First-principles data

At the GGA-PBEsol level, the indium gallium antimonide In5Ga2Sb7 (space group R3m) shows a GH of 21.29 GPa, a VRH Young's modulus of 55.04 GPa, an elastic tensor component C11 of 75.59 GPa, an elastic tensor component C12 of 30.71 GPa, an elastic tensor component C13 of 26.09 GPa and an elastic tensor component C33 of 81.44 GPa.
At the revTPSS level, AuCuBi2O2Se2 (space group P-4m2) (remark: doubtful: it includes the strain energy of another functional's geometry) shows an E_f of -0.60 eV/atom.
At the GFN1-xTB (tight binding) level, c-titanium(IV) sulfide (+2.25% shear strain between [001] and [110]) shows a strain energy per atom of 0.744 meV/atom and a shear stress of 0.566 GPa.
At the rev-vdW-DF2 level, the manganese rhodium chloride MnRhCl6 (space group C2) (spins up-up-down) shows a ⟨dNN⟩ of 2.322 Å.
According to r²SCAN, CuMnO2 (space group P-1) has a d_max from Cu to its first coordination shell of 1.832 Å.
At the r²SCAN-L level, CdHg3Se3Te (space group Amm2) shows an E_f of -0.28 eV/atom.
At the r²SCAN+SOC level, the Nb-Ga compound Nb10Ga7 (space group P-31m) shows an E_f of -0.40 eV/atom.
According to r²SCAN, the Hf-Ir-Co compound Hf4Ir2Co (space group R-3m) has an E_f of -0.78 eV/atom.
At the OFR2 level, ordered ZnTe0.75S0.25 (space group Amm2) shows a calculated E_gap of 0.91 eV.
According to LDA, the Fe-Cu compound FeCu3 (space group I4/mmm) has a magnetization M of 0.68 μB per atom.
According to r²SCAN, Ca2Fe2Pb2C (space group C2/m) has an electronic density of states near the Fermi level (within about 0.2 eV) of 0.512 states/eV per atom.
At the HSEsol level, Ta4Fe2NiPdSn4 (space group I-4) shows an effective mass of electrons of 0.71 mₑ.
According to SCAN, Hg2SnS2Te (space group P3m1) has an electronic density of states near the Fermi level (within about 0.2 eV) of 0.258 states/eV per atom.
According to r²SCAN+rVV10, V2Sn2S7Se (space group P3m1) has a mean atomic volume of 20.9 Å^3/atom.
At the HSE06 level, ordered LaAs0.5Sb0.5 (space group Fd-3m) (remark: doubtful: it includes the strain energy of another functional's geometry) shows an E_f of -1.66 eV/atom.
At the PET-OMat-S (machine-learned potential) level, the Zr-Ni-Li-Ag compound Zr4Ni4LiAg (space group P4/mnc) shows a GH of 41.34 GPa, a VRH Young's modulus of 110.7 GPa, a highest Gamma-point phonon wavenumber of the calculated cell of 365.4 1/cm, a ΔE vs. P4/m order of -5.009 meV/atom, a Hill-averaged Poisson ratio of 0.338 and an isotropic aggregate VP of 4.879 km/s.
According to HISS, fcc metallic rhodium has a calculated E_gap of 0.00 eV. Experiment gives it a band gap of 0 eV (a metal, no gap).
At the r²SCAN level, Bi2Si3O9 (space group P63/m) shows a cell parameter a of 6.835 Å, a cell parameter along the c axis of 9.519 Å, a crystal density of 5.572 g cm⁻³, a ⟨dNN⟩ of 1.696 Å, a shortest Si–neighbor distance in the first coordination shell of 1.614 Å and a d_max from Si to its first coordination shell of 1.648 Å.
According to DD-r²SCANH, Ag2PdHg2Cl8 (space group C2/m) has a calculated min. direct gap of 3.570 eV.
According to SevenNet-l3i5 (machine-learned potential), the potassium cerium ruthenium oxide KCeRu2O6 (space group P4/mmm) has an elastic tensor component C44 of 39.82 GPa, a Hill-averaged Poisson ratio of 0.377, an isotropic aggregate VP of 6.415 km/s, a transverse sound velocity vt of the polycrystalline aggregate of 2.848 km/s and a Debye temperature (elastic) of 413.4 K.
According to HISS, silver hydrogen fluoride (space group P63/mmc) (remark: doubtful) has a directional harmonic mean hole mass ⟨1/mh*⟩⁻¹ of 5.183 mₑ.
At the LDA level, Fe3Rh2 (space group P4/mmm) shows a magnetization M of 2.12 μB per atom. In the lab, Fe0.6Rh0.4 (alloy) shows a saturation moment per atom of 2.26 μB (0 K).
According to r²SCAN, the copper bismuth telluride Cu3BiTe4 (space group P-43m) has an E_f of -0.09 eV/atom.
At the HSE06 level, the Ti-W-Al compound TiW5Al2 (space group P-4m2) shows a mean atomic volume of 15.3 Å^3/atom.